Computed values

* In3AuPd12 [#123], neutral palladium vacancy (site 5 of 5), 32-atom cell, from the pure elements: rev-vdW-DF2 (remark: doubtful: it includes the strain energy of another functional's geometry) defect formation enthalpy ΔH_f 1.0 eV
* Ti2CaO4 [#63], gadolinium incorporated on the titanium sublattice, 1 in 12: PBEsol a 3.045 Å, lattice parameter b 9.812 Å, c 10.11 Å, average bond length at the dopant site (6 nearest neighbors) 2.234 Å, relative change in mean atomic volume 2.839 %
* Ru2WTa3, slab model of the (101) surface, about 9 Å thick ({310} on the underlying cubic axes): PBEsol near-Fermi-level density of states (DOS, window half-width ≈ 0.2 eV) 0.860 states/eV per atom
* BiInTi6 [#38], neutral titanium-on-indium antisite, 32-atom cell: r2SCAN average outward breathing displacement of the defect's nearest neighbours -0.076 Å, displacement d_max of the most displaced host atom 0.109 Å
* SbTe [#164], sulfur incorporated on the tellurium sublattice (site 2 of 3), 1 in 24: PET-OMat-S+D3(BJ) (machine-learned potential) ΔE_sub -0.2 eV
* VMoW2Te8 [#156], antimony incorporated on the tellurium sublattice (site 3 of 8), 1 in 24: rVV10 (remark: doubtful: this method may have relaxed the cell to another structure than the given one) ΔE_sub 1.0 eV
* CaCu2Al [P63/mmc]: PET-OMAD-S (machine-learned potential) (remark: without LO-TO splitting) ω_max(Γ) 337 cm⁻¹
* Cu3AgSr2P4 [#115], neutral silver-on-phosphorus antisite (site 1 of 3), 30-atom cell: r²SCAN+SOC near-Fermi-level density of states (DOS, window half-width ≈ 0.4 eV) 0.303 states/eV per atom
* Sb3Te4 [#65]: r2SCAN atomic volume 34 Å3/atom
* In4Ir4Ba3 [#121], neutral nitrogen at an interstitial site, 33-atom cell: r²SCAN+SOC near-Fermi-level density of states (DOS, window half-width ≈ 0.4 eV) 0.605 states/eV per atom
* ScHfZrTi5 [Amm2]: r2SCAN enthalpy of formation 0.0 eV/atom
* SnPdPt6 [#123], cadmium incorporated on the tin sublattice, 1 in 4: r²SCAN+SOC near-Fermi-level density of states (DOS, window half-width ≈ 0.4 eV) 0.953 states/eV per atom
* Al3Co2Nb [#123], neutral cobalt vacancy, 24-atom cell: MVS near-Fermi-level density of states (DOS, window half-width ≈ 0.4 eV) 0.519 states/eV per atom
* (010) ordered Hg0.5Zn0.5Se surface [#8], 4.1 Å film: PBEsol ionisation energy 5.5 eV
* InGa4As3Sb2 [R3m]: PBEsol enthalpy of formation -0.2 eV/atom
* W3TaS4Se4 [#6], antimony incorporated on the tungsten sublattice (site 3 of 3), 1 in 6: r²SCAN+rVV10 ΔE_sub 4.7 eV
* Mg4SnSeS2Te2 [Pm]: HSE06 threshold energy for strong absorption (10 per micrometer) 2.399 eV, optical reflectivity at a wavelength of 589 nm 30.75 %, RI at 589 nm 3.486, imaginary refractive index (589 nm) 0.097, RI at 193 nm 2.127, imaginary refractive index (193 nm) 2.201
* Ti4C3O [R-3m]: LDA (remark: doubtful: it includes the strain energy of another functional's geometry) enthalpy of formation -1.5 eV/atom
* (110) BeGeAs2 surface [#122], 11.4 Å film: PBEsol electron affinity 4.7 eV
* (110) Mo2WTa surface [#123], 4.5 Å film: r2SCAN near-Fermi-level density of states (DOS, window half-width ≈ 0.2 eV) 1.118 states/eV per atom
* Cr3V5, slab model of the (110) surface, about 8 Å thick, with Fe for the outermost Cr: r2SCAN work function Φ 4.5 eV
* RuSc2Mg3 [#123], cadmium incorporated on the magnesium sublattice (next to 12 Mg), 1 in 27: r2SCAN a 3.245 Å, c 11.86 Å, average bond length at the dopant site (12 nearest neighbors) 3.121 Å, relative change in mean atomic volume -0.378 %
* (110) CuAu5 surface [#123], 8.1 Å film: HISS work function Φ 4.8 eV
* CuYF6 [#148], neutral yttrium-on-copper antisite, 32-atom cell: r²SCAN+D3(BJ) total spin moment m_s of the cell 6 μB, maximum local spin moment 1.264 μB
* strontium metaniobate (SrNb2O6) [#14], sulfur incorporated on the oxygen sublattice (site 5 of 6), 1 in 24: r2SCAN calculated maximum bandgap in the neighbourhood of the Fermi energy 2.292 eV, calculated E_LUMO − E_HOMO 2.292 eV [lab value: undoped SrNb2O6 (P21/c): band gap 4.18 eV (powder, UV-vis diffuse reflectance absorption edge)]
* AuSi7C8 [#1], middle pair: HSE06 calculated maximum bandgap in the neighbourhood of the Fermi energy 1.885 eV, calculated E_LUMO − E_HOMO 0.000 eV
* TiPdSi [Pnma], As substituting for Si, 1 in 16: TM (remark: doubtful: it includes the strain energy of another functional's geometry) ΔE_sub 0.2 eV
* Ru3Sc3BP2 [#189]: r2SCAN near-Fermi-level density of states (DOS, window half-width ≈ 0.4 eV) 0.224 states/eV per atom
* ZnCsI3 [#12]: PBEsol effective mass of electrons 0.32 m_0
* WV6Si [#200], neutral vanadium vacancy, 32-atom cell, from the pure elements: r²SCAN+SOC defect formation enthalpy ΔH_f 3.1 eV
* (110) SnAg surface [#87], 15.0 Å film: HSE06 (remark: doubtful: it includes the strain energy of another functional's geometry) E_surf 0.4 J/m^2
* Cu6La2Sr, slab model of the (10-10) surface, about 13 Å thick ({11-20} on the underlying hexagonal axes): PBEsol near-Fermi-level density of states (DOS, window half-width ≈ 0.2 eV) 0.772 states/eV per atom